First-principles data

We ran DFT-r2SCAN on PaCo3 (Pm-3m) and found that its density is 12.50 g cm⁻³, its formation energy ΔE<sub>cp</sub> relative to the most competing phases is 34 meV/atom, its atomization energy per atom is 5.28 eV per atom and its N(E<sub>F</sub>) is 0.55 per eV per atom.
We ran r²SCAN+rVV10 on hcp Zn and found that its atomic volume is 14 Å^3/atom. In the lab, Zn (P63/mmc) shows a volume of 15.21 Å³/atom (diffraction).
We ran r²SCAN+rVV10 on KNa3WO5 (C2/m) and found that its elastic shear modulus is 26 GPa and its modulus of elasticity in tension is 68 GPa.
When Pb3Te2Se (P-3m1) is calculated with r²SCAN+rVV10, the bulk modulus B<sub>0</sub> is 48 GPa.
When the samarium cobalt carbide Sm<sub>2</sub>CoC (No. 71) is calculated with DFT-r2SCAN, the enthalpy of formation is -0.2 eV per atom.
When Fe<sub>2</sub>Te<sub>4</sub>O<sub>11</sub> (No. 14) is calculated with r²SCAN+U, the enthalpy of formation is -1.3 eV per atom.
We ran r²SCAN+U on La2CoPtO6 (P21/c) and found that its magnetization M is 0.0 μB per atom.
We ran band alignment (HSE06, as a correction to r²SCAN+rVV10) on the (105) surface of Sr2Cu2CoO2S2 (I4/mmm) (remark: about 0.5 eV less on a face of like energy) and found that its barrier height min(Φ<sub>e</sub>, Φ<sub>h</sub>) from InP at the HSE06 level is -1.01 eV and its hybrid-functional (HSE06) hole barrier ΔE<sub>v</sub> from InP for the most stable surface is -1.01 eV.